## ZnSiS3 (space group Cc)
MACE-MPA-0 (machine-learned potential) results
E$_{f}$: -0.65 eV per atom

## Sb4SeTe5 (space group C2/m)
PBEsol+D3 results
remark: doubtful: it includes the strain energy of another functional's geometry
E$_{f}$: -0.13 eV per atom

## CdZn$_{2}$MgO$_{4}$ (space group Pm, No. 6)
PBE results
remark: doubtful: it includes the strain energy of another functional's geometry
E$_{f}$: -1.56 eV per atom

## orthorhombic PtSi (space group Pnma, No. 62)
PBE results
remark: doubtful: it includes the strain energy of another functional's geometry
E$_{f}$: -0.66 eV per atom
lab value: formation enthalpy -120 kJ/mol (298.15 K)

## PbSi4C4Sn (space group R3m)
rev-vdW-DF2 results
E$_{f}$: -0.07 eV per atom

## Y4SeSTe4 (space group Imm2, no. 44)
PBE results
E$_{f}$: -1.48 eV per atom

## Pb5SeTe4 (space group C2/m)
PET-MAD-S 1.6 (machine-learned potential) results
E$_{f}$: -0.55 eV per atom

## chalcostibite CuSbS$_{2}$
PBE results
remark: doubtful: it includes the strain energy of another functional's geometry
E$_{f}$: -0.21 eV per atom
lab value: formation enthalpy -127 kJ/mol (at 298 K, by electromotive force measurements)

## Ti$_{2}$Zr$_{2}$HfN$_{5}$ (space group R3m, No. 160)
PW91 results
remark: doubtful: it includes the strain energy of another functional's geometry
E$_{f}$: -1.99 eV per atom

## In2Te5 (space group I4/m)
SevenNet-l3i5 (machine-learned potential) results
E$_{f}$: -0.23 eV per atom
lab value: In2Te5 (phase not stated): formation enthalpy -175.3 kJ/mol (298.15 K)

## InCu$_{2}$AlO$_{4}$ (space group P-3m1, No. 164)
r²SCAN results
E$_{f}$: -1.70 eV per atom

## Si$_{3}$GeCSn (space group Cm, No. 8)
PET-OMat-S (machine-learned potential) results
E$_{f}$: 0.36 eV per atom